Ti3Zn intermetallic [Pm-3m] was studied in DFT (PBE), where its energy of formation equals -0.14 eV per atom.
Within DFT (PBE), beta-quartz silicon(IV) oxide (+1% [0001] uniaxial strain) is found to have a volume of 14.1 Å³ per atom. As measured, unstrained SiO2 (P6222) has a volume of 13.23 Å³/atom (diffraction).
Within rev-vdW-DF2, ScGe2SbTe5 [P3m1] is found to have a hole mass (harmonic mean over directions) of 0.128 m_e.
MnFe2Ni2 intermetallic [I4mm] (+2% strain along [001], no Poisson relaxation) was studied in DFT (PBE), where its mean distance to the nearest neighbour equals 2.446 Å, its shortest distance from Fe to its first shell of neighbours equals 2.398 Å and its longest distance from Fe to its first shell of neighbours equals 2.552 Å.
hcp elemental cadmium (under biaxial strain of +1% in the (0001) plane) was studied in DFT (PBE), where its volume equals 22.9 Å³ per atom. In experiments on unstrained Cd (P63/mmc), the volume is 21.59 Å³/atom (diffraction).
Within r2SCAN meta-GGA, β-gallium mononitride (remark: doubtful: it includes the strain energy of another functional's geometry) is found to have an energy of formation of -0.67 eV per atom. In the lab, GaN (P63mc) shows a formation enthalpy of -130 kJ/mol (a quantity whose measured values have been debated).
Within DFT (PBE), cadmium zinc telluride (Cd2ZnTe3) [P3m1] (P3m1-ordered, unlike-pair fraction 33%) is found to have an energy of formation of -0.44 eV per atom.
Within r2SCAN+rVV10, an atomically thin sheet of Zr2Sn2SSe7 is found to have a density of states within about 0.2 eV of the Fermi level of 0.131 states/eV per atom.